We ran HSE06 on LaAg2Al2 (I4/mmm) (+3% uniaxial strain along [110]) (remark: without LO-TO splitting) and found that its highest zone-center phonon is 341 cm⁻¹.

We ran vdW-DF on Au3VTe4 (P-43m) (remark: without LO-TO splitting) and found that its highest zone-center phonon is 220 cm⁻¹.

When AgCuSe4SiZn (#82) (under biaxial strain of -1% in the (100) plane) is calculated with PBEsol (remark: without LO-TO splitting), the highest zone-center phonon is 393 cm⁻¹.

When TiNbP2 (P-3m1) is calculated with PBEsol (remark: without LO-TO splitting), the highest zone-center phonon is 394 cm⁻¹.

When As2W (#12) (+1% (001) biaxial strain, out-of-plane dimension fixed) is calculated with CHGNet 0.3.0 (machine-learned potential) (remark: without LO-TO splitting), the highest zone-center phonon is 198 cm⁻¹.

When AuCu2PdPt (#8) (at 5 GPa) is calculated with PET-OMat-S (machine-learned potential) (remark: without LO-TO splitting), the highest zone-center phonon is 210 cm⁻¹.

When H2K2Se (#15) is calculated with r²SCAN (remark: doubtful: two programs disagree under PBEsol; without LO-TO splitting), the highest zone-center phonon is 4260 cm⁻¹.

When Ca4PBiBr2 (P2/m) is calculated with PBEsol (remark: without LO-TO splitting), the highest zone-center phonon is 251 cm⁻¹.

We ran PBEsol on FLi2O2Rh (#164) (remark: without LO-TO splitting) and found that its highest zone-center phonon is 576 cm⁻¹.

We ran PBEsol on OZn (-3% (10-10) biaxial strain, out-of-plane dimension fixed) (remark: without LO-TO splitting) and found that its highest zone-center phonon is 570 cm⁻¹. Measurements on OZn (P63mc) find a highest zone-centre phonon of 552 cm⁻¹ (the silent B1 mode, at 10 K, by inelastic neutron scattering, on a single crystal).

We ran BEEF-vdW on InNY3 (#221) (remark: without LO-TO splitting) and found that its highest zone-center phonon is 390 cm⁻¹.

We ran GAM on KCdP (P63/mmc) (remark: without LO-TO splitting) and found that its highest zone-center phonon is 241 cm⁻¹.